Simulation summary

SevenNet-0 (machine-learned potential) run on titanium(II) oxide in P-62m finished: lowest ω_opt(Γ) (< 0 if imaginary) = 99.24 cm⁻¹
PBEsol run on chalcopyrite magnesium silicon nitride, +4.5% uniaxial strain along [110] finished: lowest ω_opt(Γ) (< 0 if imaginary) = 261.4 cm⁻¹, directionally averaged lattice thermal conductivity κL at 300 K = 44.30 W/m-K, lattice thermal conductivity perpendicular to the c axis at 300 K = 47.81 W/m-K, c-axis phonon thermal conductivity κph at T = 300 K = 37.27 W/m-K, mean κ_lat of the monoisotopic crystal at T = 300 K = 46.33 W/m-K; vs observed: unstrained MgSiN2 (Pna21): thermal conductivity = 23 W/(m K) (polycrystal, 300 K), thermal conductivity = 21.9 W/(m K) (ceramic), thermal conductivity = 23 W/(m K) (ceramic, 300 K)
r²SCAN run on Bi6Ag3PtNi2 in R-3, +1% biaxial strain in the (0001) plane finished: lowest ω_opt(Γ) (< 0 if imaginary) = 54.21 cm⁻¹
MACE-MPA-0 (machine-learned potential) run on CuGdO2 in P6_3/mmc, -1% biaxial strain in the (0001) plane finished: lowest ω_opt(Γ) (< 0 if imaginary) = 32.23 cm⁻¹
PBEsol run on In2Si2S3O3 in P1, +2% uniaxial strain along [001] finished: lowest ω_opt(Γ) (< 0 if imaginary) = 58.94 cm⁻¹
r²SCAN run on CdZnN12 in P1 finished: lowest ω_opt(Γ) (< 0 if imaginary) = 51.46 cm⁻¹, average high-frequency dielectric constant = 2.931, directionally averaged long-wavelength refractive index = 1.712
PET-MAD-S 1.6 (machine-learned potential) run on NbTaZr2Ge2 in P-4m2 finished: lowest ω_opt(Γ) (< 0 if imaginary) = 106.6 cm⁻¹
PBEsol run on Ag2MgSnCl6 in R3 finished: lowest ω_opt(Γ) (< 0 if imaginary) = 39.72 cm⁻¹, average high-frequency dielectric constant = 4.356, directionally averaged long-wavelength refractive index = 2.087, birefringence (ne − no) = -0.027
r²SCAN run on Al3P2As in Pmm2 finished: lowest ω_opt(Γ) (< 0 if imaginary) = 79.97 cm⁻¹, directionally averaged lattice thermal conductivity κL at 300 K = 46.24 W/m-K, mean κ_lat of the monoisotopic crystal at T = 300 K = 46.24 W/m-K
PBEsol run on L12 Co3Ti in Pm-3m, -3.6% biaxial strain in the (111) plane (remark: doubtful: the cells may be in different spin or electronic states, so their differences needn't come from the stated change) finished: lowest ω_opt(Γ) (< 0 if imaginary) = 202.6 cm⁻¹
r²SCAN run on Ti4IrAg in P4/mmm, at 2 GPa finished: lowest ω_opt(Γ) (< 0 if imaginary) = 88.44 cm⁻¹
MACE-MPA-0+D3(BJ) (machine-learned potential) run on SnZnGa2N4 in Pm finished: lowest ω_opt(Γ) (< 0 if imaginary) = 99.90 cm⁻¹
PBEsol run on barium metaphosphate in P-31m, on the lattice of RaP2O6 finished: lowest ω_opt(Γ) (< 0 if imaginary) = 88.41 cm⁻¹, average high-frequency dielectric constant = 3.285, directionally averaged long-wavelength refractive index = 1.812, birefringence (ne − no) = 0.012; vs observed: unstrained BaP2O6 (amorphous): refractive index = 1.5899 (at 546.1 nm)
r²SCAN run on diyttrium trisulfide in P-3m1 finished: lowest ω_opt(Γ) (< 0 if imaginary) = 91.33 cm⁻¹
r²SCAN run on zinc monoxide in R3m finished: lowest ω_opt(Γ) (< 0 if imaginary) = 57.70 cm⁻¹
r²SCAN run on CuRu4Nb3 in I4/mmm, -1.2% biaxial strain in the (001) plane finished: lowest ω_opt(Γ) (< 0 if imaginary) = 101.8 cm⁻¹